Calculated properties

BiBaO2I (space group Cmcm, orthorhombic), start: r²SCAN
functional: G0W0@r2SCAN
minimum direct G0W0 band gap (r2SCAN starting point): 4.81 eV
G₀W₀/r²SCAN gap difference Eg(direct) − Eg(fundamental): 0.14 eV

V2TaSbO10 (space group P2_1/c, monoclinic), start: r²SCAN
functional: G0W0@r2SCAN
minimum direct G0W0 band gap (r2SCAN starting point): 4.60 eV
G₀W₀/r²SCAN gap difference Eg(direct) − Eg(fundamental): 0.00 eV

NaYTiO4 (space group P-421m)
functional: G0W0@r2SCAN
minimum direct G0W0 band gap (r2SCAN starting point): 4.99 eV
G₀W₀/r²SCAN gap difference Eg(direct) − Eg(fundamental): 0.00 eV

Ca4SrO5 (space group I4/m, tetragonal)
functional: G0W0@r2SCAN
minimum direct G0W0 band gap (r2SCAN starting point): 6.36 eV
G₀W₀/r²SCAN gap difference Eg(direct) − Eg(fundamental): 0.08 eV

AlLiSiO4 (space group I2_12_12_1, orthorhombic)
functional: G0W0@r2SCAN
minimum direct G0W0 band gap (r2SCAN starting point): 8.56 eV
G₀W₀/r²SCAN gap difference Eg(direct) − Eg(fundamental): 0.00 eV

PaGaCa2O6 (space group P2_1/c, monoclinic)
functional: G0W0@r2SCAN
minimum direct G0W0 band gap (r2SCAN starting point): 6.28 eV

OsCa2H6 (space group Fm-3m, cubic), start: r²SCAN
functional: G0W0@r2SCAN
minimum direct G0W0 band gap (r2SCAN starting point): 4.50 eV
G₀W₀/r²SCAN gap difference Eg(direct) − Eg(fundamental): 0.02 eV

Ge3S4F4 (space group P-4, tetragonal), start: r²SCAN
functional: G0W0@r2SCAN
minimum direct G0W0 band gap (r2SCAN starting point): 4.97 eV
G₀W₀/r²SCAN gap difference Eg(direct) − Eg(fundamental): 0.04 eV

CdNa2S2 (space group P-4m2, tetragonal), start: r²SCAN
functional: G0W0@r2SCAN
minimum direct G0W0 band gap (r2SCAN starting point): 3.03 eV
G₀W₀/r²SCAN gap difference Eg(direct) − Eg(fundamental): 0.00 eV

rutile magnesium fluoride
functional: G0W0@r2SCAN
minimum direct G0W0 band gap (r2SCAN starting point): 12.54 eV
G₀W₀/r²SCAN gap difference Eg(direct) − Eg(fundamental): 0.00 eV
lab value: band gap = 12.0 eV

CdLaCsSe3 (space group Cmcm, orthorhombic)
functional: G0W0@r2SCAN
minimum direct G0W0 band gap (r2SCAN starting point): 3.46 eV
G₀W₀/r²SCAN gap difference Eg(direct) − Eg(fundamental): 0.00 eV

cubic lithium cesium molybdate
functional: G0W0@r2SCAN
minimum direct G0W0 band gap (r2SCAN starting point): 7.15 eV
G₀W₀/r²SCAN gap difference Eg(direct) − Eg(fundamental): 0.00 eV
lab value: optical gap = 4.2 eV (single crystal, optical absorption edge)